{"compound": "HfO2", "space_group": "P42/nmc", "system": "(100) surface, 5.3 Å film", "method": "HSE06@PBE", "calculated energy gap [eV]": 4.16, "observed": "bulk HfO2 (phase not stated): band gap = 5.8 eV"}
{"compound": "YAlO3", "space_group": "R-3c", "system": "(11-20) surface, 7.9 Å film", "method": "DFT-PBEsol", "calculated energy gap [eV]": 3.99}
{"compound": "CsTlClI", "space_group": "P4mm", "method": "DFT-PBEsol", "calculated energy gap [eV]": 2.46}
{"compound": "cubic perovskite CsCdBr3", "space_group": "Pm-3m", "method": "HSE06@PBE", "calculated energy gap [eV]": 1.79, "observed": "CsCdBr3 (P63/mmc): optical gap = 4.1 eV (experimental value quoted from earlier work)"}
{"compound": "ZrO2", "system": "slab cut parallel to the (010) plane, with a thickness of about 8 Å", "method": "HSE06@PBE", "calculated energy gap [eV]": 3.57}
{"compound": "BiSbTe3", "space_group": "R3m", "system": "sheet, 2 layers", "method": "HSE06@PBE", "calculated energy gap [eV]": 0.70}
{"compound": "ordered YAl0.5In0.5N2", "space_group": "Pmm2", "method": "DFT (r2SCAN)", "calculated energy gap [eV]": 1.73}
{"compound": "ordered In0.5Ga0.5PN2O", "space_group": "P1", "method": "mBJ", "calculated energy gap [eV]": 4.09}
{"compound": "CsTlTiF6", "space_group": "P3m1", "method": "hybrid DFT (HSE06)", "calculated energy gap [eV]": 5.28}
{"compound": "AlSb", "system": "slab cut parallel to the (110) plane, thickness ~8 Å, As replacing the outermost Sb atoms", "method": "hybrid DFT (HSE06)", "calculated energy gap [eV]": 0.00}
{"compound": "CaSnTa2O7", "space_group": "Imma", "method": "PBE0", "calculated energy gap [eV]": 2.53}
{"compound": "ordered Hg0.5Zn0.5S0.5Se0.5", "space_group": "R3m", "system": "(11-20) slab, 4.1 Å thin film", "method": "DFT-PBE", "calculated energy gap [eV]": 1.72}
{"compound": "Fe2Ni3", "space_group": "Immm", "system": "(001) surface, 19.0 Å film", "method": "DFT (LDA)", "calculated energy gap [eV]": 0.00}
{"compound": "PbSiO4", "space_group": "Pmn2_1", "method": "AM05", "calculated energy gap [eV]": 0.27}
{"compound": "CsBSe3", "space_group": "P21/c", "method": "HSE06@PBE", "calculated energy gap [eV]": 2.59}
{"compound": "argutite (GeO2)", "system": "(101) slab, 12.1 Å thin film", "method": "HSE06@PBE", "calculated energy gap [eV]": 3.63, "observed": "bulk GeO2 (rutile, P42/mnm): band gap = 4.68 eV"}
{"compound": "Al2O3", "space_group": "R-3", "method": "HSE06@PBE", "calculated energy gap [eV]": 7.62, "observed": "Al2O3 (phase not stated): band gap = 8.8 eV (direct)"}
{"compound": "Al2PAs", "space_group": "Cm", "system": "(010) surface, 9.9 Å film", "method": "PBE+D3", "calculated energy gap [eV]": 0.91}
{"compound": "ordered PbZr0.5Ti0.5O3", "space_group": "P4mm", "method": "DFT-PBE", "calculated energy gap [eV]": 2.46}
{"compound": "ordered ZnS0.8Se0.2", "space_group": "Imm2", "system": "(100) slab, 5.7 Å thin film", "method": "PBE0@PBE", "calculated energy gap [eV]": 4.10}
{"compound": "TiTaGe2", "space_group": "Amm2", "system": "(010) surface, 4.5 Å film", "method": "DFT (LDA)", "calculated energy gap [eV]": 0.00}
{"compound": "SrBiSbO6", "space_group": "P312", "method": "DFT (LDA)", "calculated energy gap [eV]": 1.67}
{"compound": "In2SeS", "space_group": "P63mc", "system": "sheet, 2 layers", "method": "DFT (LDA)", "calculated energy gap [eV]": 1.01}
{"compound": "wurtzite GaP", "space_group": "P63mc", "system": "(10-10) surface, 13.4 Å film", "method": "DFT-PBE", "calculated energy gap [eV]": 1.37, "observed": "GaP (P63mc): band gap = 2.19 eV (nanostructure, film, 10 K, photoluminescence excitation)"}